Simulation summary

According to SevenNet-0 (machine-learned potential), SnWO5 [Pm] has a bulk modulus of 105 GPa.
At the PET-OMat-S+D3(BJ) (machine-learned potential) level, ordered Ta0.5Nb0.5Sb [C2, monoclinic] shows a bulk modulus of 143 GPa.
At the r2SCAN level, B2 InRh shows a bulk modulus of 172 GPa.
At the PET-OMAD-S (machine-learned potential) level, BiPbCu2Ca4 [R-3m, rhombohedral] shows a bulk modulus of 40 GPa.
According to PBE+D3(BJ), P2S3 [C2/m] has a bulk modulus of 28 GPa.
At the MACE-MPA-0+D3(BJ) (machine-learned potential) level, SnHfSr2O6 [P4/m, tetragonal] shows a bulk modulus of 152 GPa.
At the EAM (force field) level, FeCu [P-6m2, hexagonal] shows a bulk modulus of 134 GPa.
At the PBE level, CaF2-type NiSi2 shows a bulk modulus of 144 GPa.
At the PBEsol level, GaInCu2O4 [P-3m1, trigonal] shows a bulk modulus of 146 GPa.
At the AM05 level, ZrO2 [P4_2/nmc, tetragonal] shows a bulk modulus of 199 GPa. As measured, ZrO2 (P21/c) has a bulk modulus of 187 GPa (single crystal, average of single-crystal elastic constants from Brillouin scattering).
At the PET-OMAD-S (machine-learned potential) level, Sn2GaN [P6_3/mmc, hexagonal] shows a bulk modulus of 60 GPa.
At the PBEsol level, ordered Mg0.5Zn0.5Se [R3m, rhombohedral] shows a bulk modulus of 55 GPa.
According to SevenNet-l3i5 (machine-learned potential), GeHfO4 [Cmmm, orthorhombic] has a bulk modulus of 210 GPa. When GeHfO4 (I41/a) is measured, the bulk modulus is 242 GPa.
According to SevenNet-0 (machine-learned potential), Al3SbAs2 [P3m1, trigonal] (on the lattice of Ga3SbAs2) has a bulk modulus of 57 GPa.
At the MACE-MPA-0 (machine-learned potential) level, BiGaNi3 [P-6m2, hexagonal] shows a bulk modulus of 112 GPa.
According to PET-OMAD-S (machine-learned potential), HfWSiPd [Pmmm, orthorhombic] has a bulk modulus of 194 GPa.
According to Stillinger-Weber (force field), Zn2HgSeTe2 [I-4m2] has a bulk modulus of 56 GPa.
At the PET-OMat-S (machine-learned potential) level, SnNb3Zr3Sb [R3, rhombohedral] shows a bulk modulus of 112 GPa.
At the r2SCAN+rVV10 level, CsCl-type LaCd [Pm-3m] shows a bulk modulus of 47 GPa.
According to SevenNet-0 (machine-learned potential), TiO2(B) has a bulk modulus of 170 GPa. As measured, TiO2 (tetragonal) has a bulk modulus of 215 GPa (single crystal, adiabatic, ultrasonic).
According to GFN1-xTB (tight binding), IrRu3O8 [C2/m, monoclinic] has a bulk modulus of 172 GPa.
According to SevenNet-l3i5 (machine-learned potential), kesterite-type SnHgCu2Se4 has a bulk modulus of 53 GPa.
According to MACE-MPA-0 (machine-learned potential), Ru3PdSi4 [Amm2, orthorhombic] has a bulk modulus of 168 GPa.
At the PBEsol level, Al2GaInO6 [Cm, monoclinic] shows a bulk modulus of 142 GPa.
At the vdW-DF-cx level, CdRbSb [P4/nmm, tetragonal] shows a bulk modulus of 25 GPa.
At the r2SCAN level, In2GaAs3 [P3m1] (on the lattice of In2GaP3) shows a bulk modulus of 96 GPa.
At the PBEsol level, Ga2InAs2Sb [I-4m2, tetragonal] shows a bulk modulus of 58 GPa.
At the PBE level, In3BN4 [Cmc2_1, orthorhombic] shows a bulk modulus of 145 GPa.
According to PBEsol, AlZn2Zr [P4/mmm, tetragonal] has a bulk modulus of 112 GPa.
According to PBE, beta-MoSi2 has a bulk modulus of 207 GPa. In the lab, MoSi2 (tetragonal, I4/mmm) shows a bulk modulus of 193.5 GPa (about 96% dense, 6.041 g/cc).
At the PET-OMat-S+D3(BJ) (machine-learned potential) level, CdI2-type MgBr2 shows a bulk modulus of 26 GPa.
At the PBE level, Cd6S3Se2Te [P31m, trigonal] shows a bulk modulus of 47 GPa.